GdSi (Pnma): calculated and measured properties

### Density
| source | value | notes |
|---|---|---|
| PBE | 6.89 g/cm³ | calculated |
| PBEsol | 7.147 g/cm³ | calculated |
| r2SCAN | 6.89 g/cm³ | calculated |
| measured | 6.976 g/cm³ | X-ray |

### Net moment
| source | value | notes |
|---|---|---|
| r2SCAN0 | 3.885 μB/atom | calculated |
| PBE | 0 μB/atom | calculated |
| HSEsol | 3.745 μB/atom | calculated |
| PBEsol+U | 3.663 μB/atom | calculated |
| HSE06 | 3.693 μB/atom | calculated |
| r2SCAN | 3.795 μB/atom | calculated |
| PBEsol | 3.63 μB/atom | calculated |
| PBEsol+SOC | 3.603 μB/atom | calculated |
| HISS | 3.722 μB/atom | calculated |
| HLE17 | 3.744 μB/atom | calculated |
| measured | 3.65 μB | saturation moment per atom, single crystal, in a saturating field, 4.2 K, pulsed-field magnetization up to 40 T |

### Volume
| source | value | notes |
|---|---|---|
| PBE+D3 | 21.47 Å³/atom | calculated |
| r2SCAN | 22.3 Å³/atom | calculated |
| HSE06 | 22.28 Å³/atom | calculated |
| r2SCAN+D4 | 22.08 Å³/atom | calculated |
| BEEF-vdW | 22.47 Å³/atom | calculated |
| HSE06+D3 | 21.12 Å³/atom | calculated |
| PET-OMat (a learned potential that was trained on PBE), at its own relaxed structure and not DFT's | 22.37 Å³/atom | calculated |
| vdW-DF3-opt2 | 22.02 Å³/atom | calculated |
| RPBE | 22.89 Å³/atom | calculated |
| PBEsol | 21.56 Å³/atom | calculated |
| PBE | 22.34 Å³/atom | calculated |
| PBE0 | 22.24 Å³/atom | calculated |
| BLYP | 23.42 Å³/atom | calculated |
| LDA | 21.01 Å³/atom | calculated |
| measured | 22.12 Å³/atom | diffraction |